compound; space group; system; observed; method; remark; result
TiNi2Te3; P21/m; Hf substituting for Ti, 1 in 4; -; PBEsol+DMFT; -; "maximum PM-phase persistent d-shell moment 0.220 μB; largest instantaneous d-electron local moment 1.605 μB"
FrLi2As; -; (010)-oriented slab, approximately 14 Å thick, indexed in the unit cell of the ordered structure; -; HSEsol; -; electron affinity (EA) 1.88 eV
tetragonal NbTa8; I4/mmm; -; -; PBEsol; -; elastic Debye temperature θD 259.4 K
tetragonal LiCaUF8; I-4; O_F center (3-fold site), 6.25% O doping; -; AM05+U+SOC; doubtful; "net spin magnetisation per cell 0.380 μB; maximum atom-resolved spin moment 0.395 μB; magnitude of the largest atomic orbital magnetic moment 0.509 μB"
MnGaGe; I4/mmm; (001) surface, 17.2 Å film; -; PBEsol; -; E_surf 1.33 J/m2
ScBiSe3; P21/m; -; -; SevenNet-l3i5 (machine-learned potential); -; lowest zone-centre optic mode frequency (negative when imaginary) 35.68 1/cm
NaCl-type tin arsenide(110) surface; -; t_film = 12.1 Å; -; PBEsol; doubtful; near-Fermi-level density of states (DOS, window half-width ≈ 0.2 eV) 0.440 states/eV per atom
TmPt3; Pm-3m; -; -; PBEsol; -; net spin moment 0.48 Bohr magnetons per atom
orthorhombic Ni7PdCu4Sn4; Pmmm; -; -; HSEsol+SOC; -; "near-Fermi-level density of states (DOS, window half-width ≈ 0.4 eV) 0.390 states/eV per atom; mixing energy relative to Pd2CuSn and Ni2CuSn in the Pmmm structure 13.34 meV atom⁻¹"
cubic hafnium pyrovanadate (HfV2O7); Pa-3; In_V center, 1 of 8 replaced; -; PBEsol+U; -; "net spin magnetisation per cell 2.001 μB; maximum atom-resolved spin moment 0.404 μB"
triclinic V4O2H7F; P1; -; -; PBEsol; -; incompressibility 64 GPa
rhombohedral Ba3Cr2S6; R-3c; La_Ba center, 1 of 12 replaced; -; HSE06; not the ground state; "calculated largest eigenvalue gap in the neighborhood of the Fermi level 1.636 eV; calculated energy of the lowest unoccupied state relative to the highest occupied state 1.636 eV; net spin magnetisation per cell 25 μB; maximum atom-resolved spin moment 3.606 μB"
BaSr3Pd; I4mm; (100) surface, 6.0 Å film; -; r2SCAN+SOC; -; near-Fermi-level density of states (DOS, window half-width ≈ 0.2 eV) 0.732 states/eV per atom
orthorhombic vanadium oxydifluoride (VOF2); Pnn2; -; -; HSE06; doubtful; calculated largest eigenvalue gap in the neighborhood of the Fermi level 3.486 eV
tetragonal FeGaAl; I4mm; V_Fe^× center, relative to the pure elements, supercell of 27 atoms; -; HSE06; doubtful: it includes the strain energy of another functional's geometry; formation enthalpy 1.05 eV
Rh2Si; Pnma; Sn substituting for Si, 1 in 8; -; HSE06; -; substitution energy 1.73 eV
tetragonal CuAl3As2Se2; P-4m2; P_As center, 1 of 8 replaced; -; r2SCAN; -; "a-axis lattice constant 3.963 angstrom; unit-cell parameter c 11.24 angstrom; average distance from the dopant site to its 4 nearest neighbors 2.382 angstrom; change in cell volume per atom -0.699 %"
tetragonal LaGa6Al; P4/mmm; H_i^× center, 32 atoms/cell; -; PBEsol; -; largest displacement magnitude among host-lattice atoms 0.216 angstrom
Mo3WS8; Imm2; -; -; r2SCAN+D3(BJ); -; V/N 17.9 Å^3/atom
Hf5TaFe4; P4/mmm; (110) surface, 6.6 Å film; -; PBEsol; -; E_surf 2.38 J/m2
C15 ScIr2; Fd-3m; Nb_Sc center, 1 of 8 replaced; -; PBEsol; -; substitution energy 1.70 eV
tetragonal Gd2AgZn(110) surface; P4/mmm; t_film = 5.1 Å; -; r2SCAN+SOC; -; "near-Fermi-level density of states (DOS, window half-width ≈ 0.2 eV) 0.966 states/eV per atom; maximum atom-resolved spin moment 7.070 μB; magnitude of the largest atomic orbital magnetic moment 0.028 μB"
tetragonal Sr2NiH5; I4mm; -; -; r2SCAN+rVV10; -; ΔHf -0.54 eV/atom
tetragonal Nb2MoCo(110) surface; P4/mmm; t_film = 4.5 Å; -; PBEsol; -; "average distance from each atom to its closest neighbor 2.456 angstrom; slab thickness d between the centres of the outermost atoms 2.143 angstrom; shortest interatomic contact 2.415 angstrom"
orthorhombic CdZnSSe; Pmm2; V_Zn^× center (site 3 of 3), 24 atoms/cell; Cd0.5Zn0.5S0.5Se0.5 (wurtzite, P63mc): band gap 2.43 eV (film, 300 K, optical transmission); HSE06; -; "calculated largest eigenvalue gap in the neighborhood of the Fermi level 1.980 eV; calculated energy of the lowest unoccupied state relative to the highest occupied state 0.000 eV"
NbW; -; (111)-oriented slab, ca. 7 Å thick, outermost niobium exchanged for vanadium; -; AM05; -; net spin moment 0.22 Bohr magnetons per atom
Ca2In2Bi3; -; (001)-oriented slab, ~10 Å thick ({0001} of the parent hexagonal lattice), outermost In replaced by Ga; -; HSE06; -; near-Fermi-level density of states (DOS, window half-width ≈ 0.2 eV) 0.404 states/eV per atom
orthorhombic HfCoSi(010) surface; Pnma; t_film = 3.8 Å; -; LDA; -; WF 4.42 eV
orthorhombic TiMo2Ge6; C222; V_Ge^× center (next to 5 Ge, 2 Mo and 3 Ti), 36 atoms/cell; -; r2SCAN; -; "average displacement of first-nearest-neighbor atoms away from the defect site -0.063 angstrom; largest displacement magnitude among host-lattice atoms 0.233 angstrom"
monoclinic SrGa4O7; C2/c; Sc_Ga center (site 2 of 2), 1 of 8 replaced; -; r2SCAN; -; "calculated largest eigenvalue gap in the neighborhood of the Fermi level 3.336 eV; calculated energy of the lowest unoccupied state relative to the highest occupied state 3.336 eV"
tetragonal La2Sb; P4/nmm; -; La2Sb (I4/mmm): formation enthalpy -293.8 kJ/mol (300 K, direct-reaction isoperibol calorimetry); MACE-MPA-0 (machine-learned potential); -; ΔHf -0.89 eV/atom
orthorhombic La3ZnO; Imma; C_i^× center, relative to the pure elements, supercell of 30 atoms; -; r2SCAN+rVV10; doubtful: the cell, or its vacuum, may be too small for this result; formation enthalpy -0.08 eV